PBEsol run on TiLiNaF6 in P312 finished: static dielectric constant κ = 12.8
r2SCAN run on Ta2P3 in P-6m2 finished: lowest optical-branch frequency at the BZ center (negative for an imaginary mode) = 108.0 cm^-1
MACE-MPA-0 (machine-learned potential) run on SnNi5 in R32 finished: G_Hill = 61.90 GPa, Young's modulus (Voigt–Reuss–Hill average) = 165.8 GPa, C11 = 265.5 GPa, C12 = 150.3 GPa, C13 = 104.8 GPa, C33 = 293.9 GPa
LDA+U run on PtPbF6 in R-3 finished: m_h* (harmonic average over directions) = 2.199 mₑ
PET-MAD-S 1.6 (machine-learned potential) run on CdMg3Se4 in P-43m finished: direction-averaged lattice contribution to the thermal conductivity at 300 K = 9.594 W m-1 K-1, Tr(κ_L)/3 at 300 K with zero isotopic mass variance = 10.10 W m-1 K-1
PET-MAD-S 1.6 (machine-learned potential) run on CaF2 in P42/mnm finished: direction-averaged lattice contribution to the thermal conductivity at 300 K = 6.600 W m-1 K-1, lattice thermal conductivity perpendicular to the c axis at 300 K = 5.383 W m-1 K-1, lattice thermal conductivity in the c direction at 300 K = 9.034 W m-1 K-1, Tr(κ_L)/3 at 300 K with zero isotopic mass variance = 6.619 W m-1 K-1 [experimental value: CaF2 (Fm-3m): thermal conductivity = 10 W/(m K) (300 K); CaF2 (fluorite, Fm-3m): thermal conductivity = 9.71 W/(m K)]
PET-OMat-S (machine-learned potential) run on SnInPd3Se2 in R-3m finished: bulk modulus K = 69 GPa
MACE-MPA-0+D3(BJ) (machine-learned potential) run on O1-nickel(IV) oxide, strained +3% in shear between [11-20] and [0001] (remark: doubtful: it relaxed to a cell whose proportions differ from the given one's by over 8%) finished: lowest optical-branch frequency at the BZ center (negative for an imaginary mode) = 433.6 cm^-1
rVV10 run on Hf3N2 in C2/m finished: volume per atom = 14.3 A^3/atom
PBEsol run on RuLaBa2O6 in R-3, uniaxial [0001] strain of -1% (remark: not the ground state) finished: lowest optical-branch frequency at the BZ center (negative for an imaginary mode) = 58.89 cm^-1
r2SCAN run on tellurium in P3121, strained +4.5% in shear between [0001] and [1-100] (remark: without LO-TO splitting) finished: ω_max(Γ) = 146 cm^-1 [experimental value: unstrained Te (P3221): highest zone-centre phonon = 141 cm⁻¹ (Raman at room temperature)]
r2SCAN run on Zn6Cd2S5Se3 in P3m1 (remark: without LO-TO splitting) finished: ω_max(Γ) = 339 cm^-1
LDA run on AlTlHgSeTe3 in P1 finished: formation enthalpy = -0.28 eV atom⁻¹
r2SCAN run on Ca2Sr4P3At3 in C2/m finished: static dielectric constant κ = 11.5
PBEsol run on BaLiCu2 in R3m finished: N(E) within ~0.2 eV of E_F = 0.671 states/eV per atom, average v_F = 3.175 10⁵ m/s, G_Hill = 11.30 GPa, Young's modulus (Voigt–Reuss–Hill average) = 30.47 GPa, C11 = 71.25 GPa, C12 = 32.52 GPa
r2SCAN run on RhRbF6 in R-3m finished: volume per atom = 16.1 A^3/atom